Within r²SCAN+SOC, orthorhombic PtSi (under uniaxial strain of +2% in the [001] direction) is found to have an atomic volume of 15.1 Å³ per atom. In experiments on unstrained PtSi (Pnma), the volume is 14.79 Å³/atom (diffraction).

Within r²SCAN+rVV10, Ge$_2$Te$_3$ [R$\bar{3}$m, no. 166] (remark: without LO-TO splitting) is found to have a highest Γ-point phonon frequency of 205 cm⁻¹.